{"formula": "SrAl2", "sg": "P6/mmm", "xc": "GGA-PBEsol", "remark": "doubtful", "c lattice constant [Å]": 4.148}
{"formula": "Na2MoBr6", "sg": "R-3", "case": "-4.5% uniaxial strain along [11-20]", "xc": "r2SCAN+rVV10", "c lattice constant [Å]": 18.03, "density [g/cc]": 4.111, "average distance from each atom to its closest neighbor [Å]": 2.615, "shortest bond length from Br to its first coordination sphere [Å]": 2.539, "distance from Br to its farthest first-shell neighbor [Å]": 2.969, "average transverse strain [%]": 1.495}
{"formula": "tetragonal MgTl2SiTe4", "sg": "I-42m", "case": "+3% axial strain in the [100] direction", "xc": "HSE", "c lattice constant [Å]": 6.998, "density [g/cc]": 6.142, "average distance from each atom to its closest neighbor [Å]": 2.809, "shortest bond length from Mg to its first coordination sphere [Å]": 2.817, "distance from Mg to its farthest first-shell neighbor [Å]": 2.817, "average transverse strain [%]": -0.760}
{"formula": "tetragonal SiS2", "sg": "I-42d", "case": "+0.5% uniaxial strain along [100]", "xc": "r²SCAN", "c lattice constant [Å]": 8.663, "density [g/cc]": 2.284, "average distance from each atom to its closest neighbor [Å]": 2.136, "shortest bond length from Si to its first coordination sphere [Å]": 2.136, "distance from Si to its farthest first-shell neighbor [Å]": 2.136, "average transverse strain [%]": -0.084, "observed": "unstrained SiS2 (I-42d): a = 5.42, c = 8.718 Å (X-ray diffraction); unstrained SiS2 (Ibam): density = 2020 kg/m³, or 2.02 g/cm³ (298 K)"}
{"formula": "orthorhombic NaH2I", "sg": "Pmmn", "xc": "r²SCAN", "remark": "doubtful: two programs disagree under PBEsol", "c lattice constant [Å]": 10.56, "average of the 14 shortest interatomic distances from the Na site [Å]": 3.878}
{"formula": "hexagonal InGaO3", "case": "-2.25% axial strain in the [11-20] direction", "xc": "r²SCAN", "c lattice constant [Å]": 12.12, "density [g/cc]": 6.763, "average distance from each atom to its closest neighbor [Å]": 1.981, "shortest bond length from In to its first coordination sphere [Å]": 2.174, "distance from In to its farthest first-shell neighbor [Å]": 2.200, "average transverse strain [%]": 0.769, "observed": "unstrained InGaO3 (P63/mmc): a = 3.31, c = 12.039 Å (database record of J. Inorg. Nucl. Chem. 30)"}
{"formula": "rhombohedral CsNa2Au3Bi2", "sg": "R-3m", "xc": "r²SCAN", "remark": "doubtful: two programs disagree under PBEsol", "c lattice constant [Å]": 24.80}
{"formula": "tetragonal TiNiSi4", "sg": "P4/mmm", "case": "biaxial ε∥ = -0.8%, (100) plane", "xc": "r²SCAN", "c lattice constant [Å]": 6.849, "density [g/cc]": 4.204, "average distance from each atom to its closest neighbor [Å]": 2.377, "shortest bond length from Ni to its first coordination sphere [Å]": 2.328, "distance from Ni to its farthest first-shell neighbor [Å]": 2.334, "(100) out-of-plane strain [%]": 0.545}
{"formula": "tetragonal LiCdPTe4", "sg": "I-4", "case": "-1.6% axial strain in the [110] direction", "xc": "HSE", "c lattice constant [Å]": 10.66, "density [g/cc]": 4.590, "average distance from each atom to its closest neighbor [Å]": 2.552, "shortest bond length from Cd to its first coordination sphere [Å]": 2.836, "distance from Cd to its farthest first-shell neighbor [Å]": 2.839, "average transverse strain [%]": 0.528}
{"formula": "tetragonal V3Al", "sg": "P4/mmm", "case": "biaxial ε∥ = -0.8%, (100) plane", "xc": "r²SCAN", "c lattice constant [Å]": 5.801, "density [g/cc]": 5.477, "average distance from each atom to its closest neighbor [Å]": 2.573, "shortest bond length from Al to its first coordination sphere [Å]": 2.685, "distance from Al to its farthest first-shell neighbor [Å]": 3.089, "(100) out-of-plane strain [%]": 0.707}
{"formula": "tetragonal LaLuCu2O2Se2", "sg": "P4mm", "case": "biaxial ε∥ = -1%, (100) plane", "xc": "r²SCAN", "c lattice constant [Å]": 8.686, "density [g/cc]": 7.829, "average distance from each atom to its closest neighbor [Å]": 2.360, "shortest bond length from Lu to its first coordination sphere [Å]": 2.193, "distance from Lu to its farthest first-shell neighbor [Å]": 2.214, "(100) out-of-plane strain [%]": 0.627}
{"formula": "orthorhombic MgSn2Sb2", "sg": "Cmc21", "xc": "GGA-PBEsol", "remark": "doubtful", "c lattice constant [Å]": 6.771}
{"formula": "rhombohedral Hf2GaC", "sg": "R-3m", "case": "+0.75% axial strain in the [11-20] direction", "xc": "r²SCAN", "c lattice constant [Å]": 20.74, "density [g/cc]": 11.25, "average distance from each atom to its closest neighbor [Å]": 2.427, "shortest bond length from Hf to its first coordination sphere [Å]": 2.266, "distance from Hf to its farthest first-shell neighbor [Å]": 2.275, "average transverse strain [%]": -0.165}
{"formula": "MAX-phase V2GaC", "case": "+1.2% axial strain in the [11-20] direction", "xc": "r²SCAN", "c lattice constant [Å]": 12.73, "density [g/cc]": 6.428, "average distance from each atom to its closest neighbor [Å]": 2.178, "shortest bond length from V to its first coordination sphere [Å]": 2.007, "distance from V to its farthest first-shell neighbor [Å]": 2.017, "average transverse strain [%]": -0.265, "observed": "unstrained V2GaC (MAX phase, P63/mmc): a = 2.93, c = 12.84 Å; unstrained V2GaC (P63/mmc): density = 6.39 g/cm³ (theoretical density from lattice parameters)"}
{"formula": "rhombohedral aluminium oxide", "sg": "R3m", "case": "biaxial ε∥ = +2.4%, (10-10) plane", "xc": "HSE", "c lattice constant [Å]": 17.73, "density [g/cc]": 3.656, "average distance from each atom to its closest neighbor [Å]": 1.857, "shortest bond length from O to its first coordination sphere [Å]": 1.736, "distance from O to its farthest first-shell neighbor [Å]": 2.027, "(10-10) out-of-plane strain [%]": -1.922, "observed": "unstrained Al2O3 (α (corundum), R-3c): density = 3.97 g/cm³ (298 K)"}
{"formula": "rhombohedral Ag3TiF7", "sg": "R3m", "case": "-2% axial strain in the [11-20] direction", "xc": "r²SCAN", "c lattice constant [Å]": 9.783, "density [g/cc]": 5.790, "average distance from each atom to its closest neighbor [Å]": 2.064, "shortest bond length from F to its first coordination sphere [Å]": 1.917, "distance from F to its farthest first-shell neighbor [Å]": 1.979, "average transverse strain [%]": 0.773}
{"formula": "GaSi5", "sg": "P-3m1", "xc": "GGA-PBEsol", "remark": "doubtful", "c lattice constant [Å]": 13.66}
{"formula": "tetragonal RbCl2F", "sg": "P4/mmm", "case": "+0.5% axial strain in the [100] direction", "xc": "HSE", "c lattice constant [Å]": 7.006, "density [g/cc]": 2.600, "average distance from each atom to its closest neighbor [Å]": 2.343, "shortest bond length from Cl to its first coordination sphere [Å]": 2.029, "distance from Cl to its farthest first-shell neighbor [Å]": 2.029, "average transverse strain [%]": -0.102}
{"formula": "Lu2Al2GaN5", "sg": "R-3m", "case": "-2.4% uniaxial strain along [1-100]", "xc": "r²SCAN", "c lattice constant [Å]": 37.70, "density [g/cc]": 8.656, "average distance from each atom to its closest neighbor [Å]": 2.099, "shortest bond length from N to its first coordination sphere [Å]": 2.050, "distance from N to its farthest first-shell neighbor [Å]": 2.296, "average transverse strain [%]": 0.750}
{"formula": "rhombohedral ordered Ga0.8Al0.2As0.6Sb0.4", "sg": "R3m", "case": "biaxial ε∥ = +1.2%, (10-10) plane", "xc": "r²SCAN", "c lattice constant [Å]": 51.30, "density [g/cc]": 5.022, "average distance from each atom to its closest neighbor [Å]": 2.516, "shortest bond length from Sb to its first coordination sphere [Å]": 2.591, "distance from Sb to its farthest first-shell neighbor [Å]": 2.678, "(10-10) out-of-plane strain [%]": -0.683}
{"formula": "chalcopyrite zinc silicon diphosphide", "sg": "I-42d", "case": "-0.8% axial strain in the [100] direction", "xc": "r²SCAN", "c lattice constant [Å]": 10.48, "density [g/cc]": 3.431, "average distance from each atom to its closest neighbor [Å]": 2.278, "shortest bond length from Zn to its first coordination sphere [Å]": 2.357, "distance from Zn to its farthest first-shell neighbor [Å]": 2.358, "average transverse strain [%]": 0.243, "observed": "unstrained ZnSiP2 (chalcopyrite, I-42d): a = 5.4, c = 10.441 Å (298 K), density = 3.35 g/cm³ (pycnometric)"}
{"formula": "tetragonal Ba2As", "sg": "I4/mmm", "case": "biaxial ε∥ = +3%, (100) plane", "xc": "GGA-PBEsol", "c lattice constant [Å]": 18.33, "density [g/cc]": 5.183, "average distance from each atom to its closest neighbor [Å]": 3.408, "shortest bond length from Ba to its first coordination sphere [Å]": 3.384, "distance from Ba to its farthest first-shell neighbor [Å]": 3.625, "(100) out-of-plane strain [%]": -1.336, "observed": "unstrained Ba2As (I4/mmm): a = 5.13, c = 17.36 Å (diffraction)"}
{"formula": "tetragonal Sc2RuPt", "sg": "P4/mmm", "case": "biaxial ε∥ = +3%, (100) plane", "xc": "GGA-PBEsol", "c lattice constant [Å]": 6.487, "density [g/cc]": 9.352, "average distance from each atom to its closest neighbor [Å]": 2.796, "shortest bond length from Sc to its first coordination sphere [Å]": 2.778, "distance from Sc to its farthest first-shell neighbor [Å]": 3.372, "(100) out-of-plane strain [%]": -1.899}
{"formula": "h-boron nitride", "case": "+1.5% axial strain in the [1-100] direction", "xc": "r2SCAN+rVV10", "remark": "doubtful", "c lattice constant [Å]": 6.523, "observed": "unstrained BN (hexagonal (h-BN), P63/mmc): a = 2.5, c = 6.6 Å"}